Simulation summary

InAl5PAs5 (Pmm2) (at 2 GPa) was studied in DD-r2SCANH, where its calculated VBM–CBM gap equals 2.1 eV.
ZnBe4Se2Te3 (I-4m2) was studied in r²SCAN, where its calculated VBM–CBM gap equals 2.1 eV.
Within r2SCAN-L, CuGaI4 (I-4) (at 0.5 GPa) is found to have a calculated VBM–CBM gap of 1.8 eV.
ordered MgS0.25Te0.75 (Cm) was studied in PBE0, where its calculated VBM–CBM gap equals 3.4 eV.
Mo2P3 (P-6m2) (+1.5% biaxial strain in the (0001) plane) was studied in HISS, where its calculated VBM–CBM gap equals 0.0 eV.
Within HSE06, CsZn4BiAs2 (P4/mmm) (at 2 GPa) (remark: doubtful) is found to have a calculated VBM–CBM gap of 0.2 eV.
ZrZnSn (P6_3/mmc) was studied in LAK, where its calculated VBM–CBM gap equals 0.0 eV.
ordered Sn2.5Ge0.5Si2C (Cm) (-1% biaxial strain in the (001) plane) was studied in HSEsol, where its calculated VBM–CBM gap equals 0.0 eV.
ordered Mg0.25Zn0.75O (P-43m) was studied in r²SCAN, where its calculated VBM–CBM gap equals 1.8 eV. In experiments on Mg0.25Zn0.75O (alloy, wurtzite, P63mc), the band gap is 3.8 eV (film, 300 K, optical absorption).
Within HISS, Rb2CuAgZn2Se4 (C2/m) is found to have a calculated VBM–CBM gap of 3.1 eV.
Within r²SCAN, Lu2HfO5 (C2/c) is found to have a calculated VBM–CBM gap of 5.1 eV.
Within GW (G₀W₀@r2SCAN), Rb2AuH5 (I4mm) (+3.6% biaxial strain in the (001) plane) is found to have a calculated VBM–CBM gap of 3.8 eV.
tetragonal LaVO4 (I4_1/amd) (+3% uniaxial strain along [001]) was studied in SCAN0, where its calculated VBM–CBM gap equals 5.4 eV. Experiment gives unstrained LaVO4 (monoclinic monazite, P21/c) a band gap of 3.4 eV (powder, 300 K, diffuse reflectance).
Mg2HgS3 (Cc) was studied in DD-RSH-CAM, where its calculated VBM–CBM gap equals 3.4 eV.
Within HSE06, ordered BaSe0.75Te0.25 (Pmmm) is found to have a calculated VBM–CBM gap of 2.6 eV.
alpha-PbO2 (Pbcn) (+0.5% uniaxial strain along [100]) was studied in HSE12+SOC, where its calculated VBM–CBM gap equals 0.8 eV. Experiment gives unstrained PbO2 (β, P42/mnm) an optical gap of 1.7 eV.
PtCo3 (Pm-3m) was studied in GGA-PBEsol, where its calculated VBM–CBM gap equals 0.0 eV.
VZn5 (Cmmm) was studied in LDA, where its calculated VBM–CBM gap equals 0.0 eV.
LiCuS (P-6m2) was studied in r²SCAN (remark: doubtful: the gap is so narrow that the bands may be crossed or inverted), where its calculated VBM–CBM gap equals 0.1 eV. Experiment gives LiCuS (phase not stated) an optical gap of 2.5 eV (forbidden direct transition assumed, sputtered film, optical transmission and reflection).
BiInS3 (Cmc2_1) was studied in HSE06+D3(BJ), where its calculated VBM–CBM gap equals 2.3 eV. Experiment gives BiInS3 (Pnma) a band gap of 1.3 eV (film, 500 nm, optical absorption).
Within r²SCAN, LuInV2O8 (I-4) is found to have a calculated VBM–CBM gap of 2.4 eV.
Within HSE06, BeZn4S5 (I-4m2) (+1.2% biaxial strain in the (001) plane) is found to have a calculated VBM–CBM gap of 3.7 eV.
In2GaAlSb3As (P1) was studied in HSE06, where its calculated VBM–CBM gap equals 0.8 eV.
Within GGA-PBEsol, ZrTiSi (Ima2) is found to have a calculated VBM–CBM gap of 0.0 eV.
Nb2Au3 (Immm) was studied in HSEsol, where its calculated VBM–CBM gap equals 0.0 eV.
Within HSE06+D3, alpha-CO is found to have a calculated VBM–CBM gap of 8.0 eV.
ordered Cs0.5Rb0.5MgBi (P4mm) was studied in HISS+SOC, where its calculated VBM–CBM gap equals 0.5 eV.
Within WC, Ag2ZnSnS4 (I-42m) (+1.5% biaxial strain in the (001) plane) (remark: doubtful: the gap is so narrow that the bands may be crossed or inverted) is found to have a calculated VBM–CBM gap of 0.1 eV.
Within LDA, 1T-PdSe2 (P-3m1) (at 4 GPa) is found to have a calculated VBM–CBM gap of 0.0 eV. When PdSe2 (Pbca) at ambient pressure is measured, the band gap is 0.4 eV (thermal gap).
Within PBEsol+D3, Bi2O2Te (I4/mmm) is found to have a calculated VBM–CBM gap of 0.0 eV.
MgAuAgIn (F-43m) (on the lattice of MgIrAgIn) was studied in HSE06, where its calculated VBM–CBM gap equals 0.0 eV.
ordered LaHf0.5Zr0.5NO2 (C2) was studied in LDA, where its calculated VBM–CBM gap equals 2.3 eV.